formula  space group  system  theory  remark  volume per atom [Å3/atom]  expt.
cubic lead(II) titanate  -  -  PET-OMat-S+D3(BJ) (machine-learned potential)  -  12.3  PbTiO3 (P4mm): volume = 12.68 Å³/atom (298 K, diffraction)
Ta5NbC6  C2/m  -  PET-OMAD-S (machine-learned potential)  -  11.0  -
gold  -  -  r2SCAN  -  17.6  volume = 16.96 Å³/atom (diffraction)
B2 IrAl  Pm-3m  -3% uniaxial strain along [111]  MACE-MPA-0 (machine-learned potential)  -  13.5  -
Hf2Mo2CN3  #187  -  PET-MAD-S 1.6 (machine-learned potential)  -  11.1  -
RbLi4La  P6/mmm  -3% uniaxial strain along [0001]  PBEsol  -  34.2  -
MgZnSSe  #156  -  PBEsol  -  22.5  -
AlB3N4  P-6m2  at 1.5 GPa  MACE-MPA-0+D3(BJ) (machine-learned potential)  -  10.2  -
SnSiO4  P21/c  -  PET-OMAD-S (machine-learned potential)  -  9.8  -
Hg2STe  #123  -  PBEsol+U  -  24.1  -
AuSn8Sb  #21  -  SevenNet-l3i5 (machine-learned potential)  -  28.2  -
VWN2  R-3m  at 20 GPa  PET-OMAD-S (machine-learned potential)  doubtful: it relaxed to a cell whose proportions differ from the given one's by over 8%  8.8  -